Computed values

- TiZrSrBaO6 (F-43m, no. 216), +3% uniaxial strain along [001]: r²SCAN E_strained − E_unstrained 9.348 meV atom⁻¹, stress along the uniaxial loading direction (positive for tension) 7.347 GPa
- Mg3Cd2Zn3O8 (Cm): HSE06@PBE calculated energy gap 2.06 eV
- AgCu4CoSn2 (Pmm2), -2% biaxial strain in the (010) plane: SevenNet-l3i5 (machine-learned potential) E_strained − E_unstrained 4.609 meV atom⁻¹, avg. in-plane stress (+ = tension) -2.421 GPa
- GaIrSrO6 (P312, no. 149): rSCAN (remark: doubtful: the average over energy may be far from the value at the Fermi level itself, and can even change the other way) density of states N(E) averaged over approximately EF ± 0.2 eV 0.703 states/eV per atom
- Al5Ga2P7 (R3m, no. 160): r²SCAN enthalpy of formation -0.68 eV/atom
- Co9Cr2Ti (P4/mmm, no. 123): MACE-MPA-0 (machine-learned potential) B0 193 GPa
- OsO4 (C2/c, no. 15), at 1.5 GPa: MACE-MPA-0+D3(BJ) (machine-learned potential) mean atomic volume 15.2 Å3/atom; vs observed: OsO4 (C2) at ambient pressure: volume = 16.43 Å³/atom (diffraction)
- Ru6BSi2 (P-62m, no. 189): r²SCAN enthalpy of formation -0.27 eV/atom
- Ir3NiMn4 (I4/mmm, no. 139): r²SCAN density of states N(E) averaged over approximately EF ± 0.2 eV 0.523 states/eV per atom, electron spin polarization in an energy window around EF 95.30 %, highest spin moment of any atom 3.756 Bohr magnetons, element-resolved orbital moment for the most magnetic element 0.056 Bohr magnetons
- C16H4F6P2O2 (P-1): SCAN0 calculated minimum direct energy gap 3.073 eV
- WIn6O12 (R-3, no. 148), +2.4% biaxial strain in the (10-10) plane: GGA-PBEsol mean atomic volume 12.6 Å3/atom; vs observed: unstrained WIn6O12 (R-3): volume = 12.19 Å³/atom (diffraction)
- In2Si2S5O (Cm): r²SCAN+D3(BJ)-ATM hole eff. mass (directional harmonic avg.) 0.745 m₀
- AlB2-type CrB2 (P6/mmm), +3% biaxial strain in the (0001) plane: PET-OMat-S (machine-learned potential) mean atomic volume 7.8 Å3/atom; vs observed: unstrained CrB2 (P6/mmm): volume = 7.82 Å³/atom (diffraction)
- VCd12 (Im-3): LDA density of states N(E) averaged over approximately EF ± 0.4 eV 0.507 states/eV per atom, electron spin polarization in an energy window around EF 12.97 %, highest spin moment of any atom 1.988 Bohr magnetons
- Hg2Cd2Se3S (Pm, no. 6): Hartree-Fock energy at which optical absorption first reaches 10 per micrometre 7.002 eV, optical reflectance for 589 nm light 10.94 %, refractive index at 589 nm 1.988, optical extinction coefficient at a wavelength of 589 nm 0.000, refractive index at 193 nm 2.402, optical extinction coefficient at a wavelength of 193 nm 0.000
- BiMnRbCl6 (P312, no. 149): LDA highest spin moment of any atom 4.231 Bohr magnetons, magnetocrystalline anisotropy energy (positive for an easy axis) 0.032 meV atom⁻¹, E_MCA/V (easy axis positive) 0.176 MJ/m³, element-resolved orbital moment for the most magnetic element 0.007 Bohr magnetons
- Cd2GeSiN4 (I-42m, no. 121): HSE calculated energy gap 1.68 eV
- body-centered tetragonal NbO2 (I4_1/a, no. 88), -1% biaxial strain in the (001) plane: MACE-MPA-0 (machine-learned potential) E_strained − E_unstrained 2.207 meV atom⁻¹, avg. in-plane stress (+ = tension) -2.886 GPa
- AgMn2SbTe4 (I-42m): r²SCAN (remark: not the ground state) conduction-band effective mass 1.06 m₀
- RhCsS2 (R3m, no. 160): MACE-MPA-0 (machine-learned potential) elastic stiffness constant C44 25.85 GPa, VRH Poisson's ratio 0.278, longitudinal wave velocity of the polycrystalline aggregate 4.557 km s⁻¹, polycrystalline shear wave velocity 2.528 km s⁻¹, Debye temperature from elastic constants 292.1 K
- Ag2Au2Ti7Zr (I4mm, no. 107), +0.75% biaxial strain in the (001) plane: vdW-DF-cx density of states N(E) averaged over approximately EF ± 0.4 eV 0.775 states/eV per atom
- HfNa2F6 (Immm, no. 71): r²SCAN enthalpy of formation -3.62 eV/atom
- ZrPd3 (Pm-3m): r²SCAN density of states N(E) averaged over approximately EF ± 0.2 eV 0.417 states/eV per atom, average band velocity magnitude at EF 2.559 10⁵ m/s, VRH shear modulus G 83.52 GPa, Hill-averaged Young's modulus 218.2 GPa, elastic stiffness constant C11 276.0 GPa, elastic stiffness constant C12 144.0 GPa
- Al2Co3 (R-3m, no. 166), +1.6% uniaxial strain along [0001]: GGA-PBEsol density of states N(E) averaged over approximately EF ± 0.2 eV 1.108 states/eV per atom, electron spin polarization in an energy window around EF -68.54 %, highest spin moment of any atom 0.918 Bohr magnetons, E_strained − E_unstrained 2.461 meV atom⁻¹, stress along the uniaxial loading direction (positive for tension) 4.139 GPa
- SiSb4S7 (P-3m1, no. 164): r²SCAN+rVV10 mean atomic volume 23.1 Å3/atom
- Cu3La3Sb4 (I-43d, no. 220), at 4 GPa: HSE calculated energy gap 0.49 eV
- Fe4LaCaSi4 (P4/mmm, no. 123): GGA-PBEsol (remark: without LO-TO splitting) maximum zone-center phonon frequency (no LO-TO splitting) 434 1/cm
- In2Ga4Te5Se (Cm), -1.5% biaxial strain in the (010) plane: OFR2 calculated energy gap 0.96 eV
- Mn2La (Fd-3m, no. 227): HSE (remark: not the ground state; doubtful) lowest zone-center optical phonon frequency (negative if imaginary) 58.94 1/cm
- AlScSi2 (P-3m1, no. 164): MACE-MPA-0 (machine-learned potential) lowest zone-center optical phonon frequency (negative if imaginary) 107.7 1/cm
- Ga2CdO4 (P-42m, no. 111): r²SCAN conduction-band effective mass 0.27 m₀
- C10H8Br2F2N2Pd (P-1): LDA (remark: doubtful: it includes the strain energy of another functional's geometry) enthalpy of formation -0.25 eV/atom